Task: estimate the rev-vdW-DF2 result for AlInS2 (I-42d, no. 122).
Answer: computed smallest valence-to-conduction band gap at the same k-point 1.881 eV

Q: What does r²SCAN+D3(BJ) give for C6H2Ga2Cl2O4 (P-1)?
A: The computed smallest valence-to-conduction band gap at the same k-point is 1.642 eV.

Q: What does evGW0@r²SCAN give for Nb3TaGa4O16 (C2, no. 5)?
A: The computed smallest valence-to-conduction band gap at the same k-point is 5.314 eV.

Task: estimate the HSE06 result for YMg2SbO6 (R3, no. 146) (under +2.4% shear between [0001] and [1-100]).
Answer: computed smallest valence-to-conduction band gap at the same k-point 5.554 eV, strain energy per atom 1.852 meV per atom and shearing stress 2.108 GPa

Task: estimate the LDA result for HfBaSb2O8 (P-3m1, no. 164).
Answer: computed smallest valence-to-conduction band gap at the same k-point 2.453 eV

Task: estimate the GW (G₀W₀@r²SCAN) result for ScCa2SbO6 (Fm-3m, no. 225).
Answer: computed smallest valence-to-conduction band gap at the same k-point 5.981 eV

Task: estimate the HSE06 result for SnHfSSe3 (Cm, no. 8) (remark: doubtful).
Answer: computed smallest valence-to-conduction band gap at the same k-point 0.839 eV

Task: estimate the HSE06+D3(BJ) result for N2S7 (P-1, no. 2).
Answer: computed smallest valence-to-conduction band gap at the same k-point 3.040 eV

Task: estimate the mBJ result for C4Si (R3m, no. 160) (-1.2% [0001] uniaxial strain).
Answer: computed smallest valence-to-conduction band gap at the same k-point 4.202 eV

Q: What does HSE06 give for La2GeI2 (R-3m, no. 166)?
A: The computed smallest valence-to-conduction band gap at the same k-point is 0.776 eV.

Task: estimate the r²SCANh result for Ga2In3As5 (C2, no. 5) ((100) plane strained biaxially by +2.4%).
Answer: computed smallest valence-to-conduction band gap at the same k-point 0.484 eV

Task: estimate the PBEsol result for TaSrNO2 (Ima2, no. 46) ((001) plane strained biaxially by -3%).
Answer: computed smallest valence-to-conduction band gap at the same k-point 1.017 eV
As measured, unstrained TaSrNO2 (perovskite, I4/mcm) has an optical gap of 2.1 eV (powder, 298 K, diffuse reflectance onset).

Task: estimate the B1WC result for PbHgKCs (Ama2, no. 40).
Answer: computed smallest valence-to-conduction band gap at the same k-point 1.089 eV

Q: What does rVV10 give for C8H14O4 (P1) (+0.5% biaxial strain in the (010) plane)?
A: The computed smallest valence-to-conduction band gap at the same k-point is 4.997 eV.

Q: What does MS-B86bl give for Ta2BaSe2S4 (Cm, no. 8) (P = 0.5 GPa)?
A: The computed smallest valence-to-conduction band gap at the same k-point is 1.230 eV.

Q: What does HSE06+D3(BJ) give for SeO3 (P-42_1c, no. 114) (P = 2 GPa)?
A: The computed smallest valence-to-conduction band gap at the same k-point is 4.304 eV.

Task: estimate the HSE06 result for SnPb3Se4 (C2/m, no. 12) (P = 1 GPa).
Answer: computed smallest valence-to-conduction band gap at the same k-point 0.404 eV

Task: estimate the HSE06 result for SrHOCl (P6_3mc, no. 186).
Answer: computed smallest valence-to-conduction band gap at the same k-point 6.554 eV and energy difference ΔE with respect to the C2/m phase -5.27 meV per atom

Task: estimate the r2SCAN result for Al3N2As (Cmc2_1, no. 36) ((001) plane strained biaxially by +2.25%).
Answer: computed smallest valence-to-conduction band gap at the same k-point 2.478 eV

Q: What does HSE06@PBE give for Sn3MgO4 (P4mm, no. 99)?
A: The computed smallest valence-to-conduction band gap at the same k-point is 2.432 eV.

Q: What does HSE06 give for alpha-PbO?
A: The computed smallest valence-to-conduction band gap at the same k-point is 3.292 eV.
Experiment gives it a smallest direct gap of 2.84 eV (300 K, optical absorption).

Task: estimate the SCAN0 result for Au2PbGeO4 (I222, no. 23).
Answer: computed smallest valence-to-conduction band gap at the same k-point 3.035 eV

Task: estimate the PBE0 result for InAg2ScS4 (P2/m, no. 10) (same cell size and shape as ScAg2BiS4).
Answer: computed smallest valence-to-conduction band gap at the same k-point 1.674 eV and median optical transition energy 5.766 eV

Task: estimate the GW (G₀W₀@PBE) result for Al3InP3As (Pmm2, no. 25).
Answer: computed smallest valence-to-conduction band gap at the same k-point 2.146 eV

Task: estimate the r²SCANh result for AlLa4SiNO8 (P2_1/c, no. 14).
Answer: computed smallest valence-to-conduction band gap at the same k-point 4.958 eV

Task: estimate the r²SCAN+rVV10 result for C14H16Cl2N2O6 (P-1, no. 2).
Answer: computed smallest valence-to-conduction band gap at the same k-point 1.641 eV

Q: What does LDA give for ZnPb4SeTe4 (R3m, no. 160)?
A: The computed smallest valence-to-conduction band gap at the same k-point is 0.670 eV.

Q: What does HSEsol give for Ga5Sb3As2 (C2, no. 5)?
A: The computed smallest valence-to-conduction band gap at the same k-point is 0.791 eV and the median optical transition energy is 3.813 eV.

Task: estimate the r²SCAN+D3(BJ) result for CH3Br (P21/c).
Answer: computed smallest valence-to-conduction band gap at the same k-point 4.870 eV

Task: estimate the PBEsol result for Cd4MgHgSe4Te2 (Pmm2) (at 1.5 GPa).
Answer: computed smallest valence-to-conduction band gap at the same k-point 0.340 eV

Q: What does PBEsol give for LiNaFr2Se2 (P-4m2, no. 115) (-1.5% [100] uniaxial strain)?
A: The computed smallest valence-to-conduction band gap at the same k-point is 1.887 eV.

Task: estimate the evGW0@r²SCAN result for MoSr3O6 (C2/m, no. 12) (-2.25% [010] uniaxial strain).
Answer: computed smallest valence-to-conduction band gap at the same k-point 4.489 eV